HfNbInC (space group P-3m1, No. 164) by GGA-PBEsol → bulk modulus 156 GPa
Ba2PbSrO4 (space group Cmmm, No. 65) by MS0 → formation energy per atom -2.32 eV atom⁻¹
NbVN (space group P31m) by HSE06 hybrid DFT → calculated band gap Eg 0.00 eV
Hf3Sn (space group Pm-3m) by SevenNet-l3i5 (machine-learned potential) → average volume per atom 21.8 Å³/atom
platinum diboride (space group Pmmn, No. 59) by RPA@r²SCAN → formation energy per atom 0.24 eV atom⁻¹
Ga2InSb2 (space group P-3m1, No. 164) by HSE06 hybrid DFT (remark: without LO-TO splitting) → ω_max(Γ) 162 cm^-1
In4NAs3 (space group Amm2, No. 38), under biaxial strain of -0.75% in the (001) plane by DFT-LDA → D(E) averaged from about 0.2 eV below to about 0.2 eV above EF 0.170 states/eV per atom
InTaSe4 (space group P2/c, No. 13) by r²SCAN+D3(BJ)-ATM → formation energy per atom -0.65 eV atom⁻¹
W (space group Im-3m), +2.25% uniaxial strain along [110] by GFN1-xTB (tight binding) → average volume per atom 17.3 Å³/atom [measured: unstrained W (Im-3m): volume = 15.85 Å³/atom (diffraction)]
B4PAsSb2 (space group Pmm2, No. 25) by r2SCAN meta-GGA → formation energy per atom 0.11 eV atom⁻¹
CsKZrF6 (space group P312, No. 149), -4.5% biaxial strain in (10-10), no Poisson relaxation by r2SCAN meta-GGA → average nearest-neighbor distance ⟨dNN⟩ 2.171 angstrom, shortest F nearest-neighbour distance 2.011 angstrom, longest center-to-vertex distance in the F coordination polyhedron 2.012 angstrom
LiVSe3 (space group Cm, No. 8) by optB88-vdW → conduction-band effective mass 1.63 m_0
Ni5Al3 (space group Cmmm, No. 65) by r2SCAN meta-GGA → D(E) averaged from about 0.2 eV below to about 0.2 eV above EF 0.471 states/eV per atom
Ga4GeSb2Se (space group I-42m, No. 121) by SevenNet-0 (machine-learned potential) → formation energy per atom -0.21 eV atom⁻¹
Hf2SnSSe5 (space group P3m1, No. 156), +1.6% uniaxial deformation along [11-20] by HSE06+D3(BJ) → lowest q = 0 optical phonon frequency ν_opt (minus sign if imaginary) 22.17 cm^-1
In2GaAlSb4 (space group P3m1) by HSE06 hybrid DFT (remark: doubtful) → calculated band gap Eg 0.25 eV
CuAu-ordered GaAlN2, under an applied pressure of 7.5 GPa by r2SCAN meta-GGA → average volume per atom 10.5 Å³/atom
tricalcium tungstate (space group C2/m, No. 12), +3% axial strain along [100] at fixed cross-section by GGA-PBEsol (remark: without LO-TO splitting) → ω_max(Γ) 791 cm^-1 [measured: unstrained Ca3WO6 (P21/c): highest zone-centre phonon = 811 cm⁻¹ (powder, Raman)]
MgTiRhTl (space group F-43m, No. 216) by GLLB-SC → calculated minimum direct band gap 1.359 eV
PbB2SnO6 (space group R-3, No. 148), +1% uniaxial deformation along [0001] by r2SCAN meta-GGA → low-frequency dielectric constant 14.6
Na2MgZnAs2 (space group P-4m2, No. 115) by PET-OMat-S (machine-learned potential) → average volume per atom 22.5 Å³/atom
In4GaAsBi4 (space group R3m, No. 160) by r2SCAN meta-GGA (remark: metallic, and in good metals electrons carry most of the heat; the lattice part leaves out scattering by electrons, so may be too high) → lowest q = 0 optical phonon frequency ν_opt (minus sign if imaginary) 20.28 cm^-1, lattice thermal conductivity κ⊥ (normal to c) at room temperature 3.945 W m⁻¹ K⁻¹
SrCaS4 (space group P2/c, No. 13) by SCAN+rVV10 → average volume per atom 24.5 Å³/atom
In5N2PSbAs (space group Cm, No. 8) by WC → D(E) averaged from about 0.4 eV below to about 0.4 eV above EF 0.123 states/eV per atom
Hg2Zn4S3Se3 (space group P3m1) by sX-LDA → calculated minimum direct band gap 1.303 eV
HfTa3Si2 (space group Fmm2, No. 42) by GGA-PBEsol → electrical resistivity at 300 K 31.9 μΩ cm
Sc3Hf2AlRh6 (space group Immm, No. 71), under biaxial strain of -3.6% in the (010) plane by r2SCAN meta-GGA → D(E) averaged from about 0.4 eV below to about 0.4 eV above EF 0.440 states/eV per atom, strain energy per atom 4.769 meV/atom, average of the two in-plane principal stresses (tension taken as positive) -2.805 GPa
beta-zirconium monosilicide by WC → D(E) averaged from about 0.2 eV below to about 0.2 eV above EF 0.289 states/eV per atom
MgTi2Cr (space group P4/mmm, No. 123), at the lattice parameters of MgTi2Mo by r2SCAN meta-GGA → calculated band gap Eg 0.00 eV
Pt3Cu2Ga (space group P2/m, No. 10) by HSE06 hybrid DFT → calculated band gap Eg 0.00 eV
Ba2BiNbO6 (space group R-3, No. 148), +2% biaxial strain in (0001), no Poisson relaxation by PET-OMat-S (machine-learned potential) → strain energy per atom 11.22 meV/atom, average of the two in-plane principal stresses (tension taken as positive) 5.230 GPa
V2Pt3Zn (space group P4/mmm, No. 123), -0.75% uniaxial deformation along [001] by SevenNet-l3i5 (machine-learned potential) → strain energy per atom 0.344 meV/atom, σ (uniaxial, tension positive) -1.046 GPa